Computed values

Compound & Symmetry & Method & Result & expt. \\
\hline
rutile GeO$_{2}$ & - & PBEsol & lowest zone-centre optic mode frequency (negative when imaginary) 151.2 cm^-1; average electronic part of the relative permittivity 4.409; n$_{∞}$ (orientational average) 2.100 & electronic permittivity 4.4 (along c), refractive index 2.05 (tetragonal, rutile) \\
P-AuBr & - & PET-MAD-S 1.6+D3(BJ) (machine-learned potential) & C44 9.76 GPa; Poisson's ratio from the Hill-averaged bulk and shear moduli 0.334 & - \\
ScInN2 & R-3m & SevenNet-0 (machine-learned potential) & ΔE relative to the C2/m configuration 3.922 meV per atom & - \\
rutile TiO2 & P42/mnm & GFN1-xTB (tight binding) & energy per atom referenced to the C2/m structure 6.22 meV per atom & - \\